Compound & Space group & Case & experimental value & Functional & Calculated electronic band gap [eV] \\
\hline
BNO4 & I-4 & - & - & PBE0@PBE & 9.87 \\
SrAlSiH & P3m1 & - & optical gap 0.63 eV (at an unstated temperature, by optical absorption) & HSE06@PBE & 1.04 \\
TiPdSi & F$\bar{4}$3m & with the lattice vectors of HfPdSi & - & WC & 0.70 \\
CuAu-ordered InGaP2 & P-4m2 & - & InGaP2 (phase not stated): band gap 1.83 eV (p-type) & HSE06@PBE & 1.75 \\
antifluorite sodium selenide & - & (001) plane strained biaxially by +2% & - & HSE06@PBE & 2.81 \\
NaCl-type potassium bromide & - & - & band gap 7.5 eV (rock-salt, approximate) & GW (G₀W₀@PBE) & 7.11 \\
perovskite potassium magnesium fluoride & Pm$\bar{3}$m & - & - & PBE & 6.76 \\
BN & P-6m2 & - & optical gap 6.04 eV (deep-UV cryogenic micro-photoluminescence of the exciton) & GW (G₀W₀@PBE) & 5.96 \\
NbRuSi & F$\bar{4}$3m & - & NbRuSi (TiFeSi type, oI36, Ima2): band gap 0 eV (a metal, no gap) & rev-vdW-DF2 & 0.00 \\
fluorite-type strontium chloride & Fm$\bar{3}$m & - & band gap 7.5 eV (Cl K and L2) & RPBE & 5.37 \\
half-Heusler YNiSb & - & uniaxial strain ε = -1.5% along [001] & - & GW (G₀W₀@PBE) & 0.81 \\
smithsonite (zinc carbonate) & - & - & - & PBE+D4 & 3.71 \\
GaAlN$_2$ & P4/mmm & uniaxial strain ε = -3% along [001] & - & HSE06@PBE & 2.51 \\
Ga$_3$AlN$_4$ & P3m1 & - & Ga3AlN4 (alloy, P63mc): band gap 3.95 eV (film, 106 nm, 300 K, spectroscopic ellipsometry) & PBE & 2.37 \\
zinc germanium nitride & R$\bar{3}$m & (0001) plane strained biaxially by -1% & unstrained ZnGeN2 (Pna21): band gap 3.3 eV (approximate value) & vdW-DF-C09 & 0.86 \\
antiperovskite Ni$_3$CdC & - & with the lattice vectors of Ni$_3$CdN & unstrained Ni3CdC (cubic anti-perovskite, Pm-3m): band gap 0 eV (a metal, no gap) & LDA & 0.00 \\